First-principles data

According to HSE06 hybrid DFT, BaSrLa4Be2O10 [P21] has a calculated direct band gap of 5.29 eV.
According to HSE06 hybrid DFT, MoSCl [F-43m] has a calculated direct band gap of 1.86 eV.
At the HSE06 hybrid DFT level, NaMgN [Pnma] shows a calculated direct band gap of 1.93 eV.
According to HSE06 hybrid DFT, MoO3 (molybdenum trioxide) [R-3] has a calculated direct band gap of 3.39 eV. In the lab, MoO3 (orthorhombic alpha-MoO3, Pnma) shows a smallest direct gap of 3.2 eV (nanostructure, diffuse reflectance spectroscopy).
At the HSE06 hybrid DFT level, NaAgZn4Sc2O8 [R-3m] shows a calculated direct band gap of 3.27 eV.
According to r²SCANh, Y7Ta3O18 [P-1] has a calculated direct band gap of 4.51 eV, a bandgap calculated with spin–orbit coupling (SOC) of 4.31 eV, a crystal density of 6.79 g cm⁻³ and an E_hull (compound itself excluded from the hull) of 30 meV atom⁻¹.
At the HSE06 hybrid DFT level, La3Cu3BiSb3 [R3c] shows a calculated direct band gap of 0.53 eV, a crystal density of 8.03 g cm⁻³ and an E_hull (compound itself excluded from the hull) of 1 meV atom⁻¹.
At the HSE06 hybrid DFT level, CuAl2AsSe2 [I-4m2] shows a calculated direct band gap of 1.83 eV.
According to HSE06 hybrid DFT, Al2SnS4 [C2/c] has a calculated direct band gap of 2.66 eV and a crystal density of 3.10 g cm⁻³.
According to HSE06 hybrid DFT, RbBiMo2O8 (rubidium bismuth molybdate) [P21/c] has a calculated direct band gap of 4.07 eV and a bandgap calculated with spin–orbit coupling (SOC) of 3.75 eV.
According to r2SCAN meta-GGA, Mg2HgSe3 [P3m1] has a calculated direct band gap of 1.02 eV.
According to PBE0, Ra6YAc(BO3)6 [R-3] has a calculated direct band gap of 6.34 eV, a bandgap calculated with spin–orbit coupling (SOC) of 6.24 eV, a crystal density of 6.64 g cm⁻³ and an E_hull (compound itself excluded from the hull) of 8 meV atom⁻¹.
According to HSE06 hybrid DFT, Cs4SnTe4 [P-43n] has a calculated direct band gap of 2.53 eV.
At the HSE06 hybrid DFT level, Cd2TiNbO6 [R-3] shows a calculated direct band gap of 3.06 eV and a crystal density of 5.18 g cm⁻³.
According to HSE06 hybrid DFT, Ru2HfGe [Fm-3m] has a calculated direct band gap of 0.59 eV.
At the r2SCAN meta-GGA level, Co3FeO4 [Pm-3m] shows a calculated direct band gap of 0.12 eV.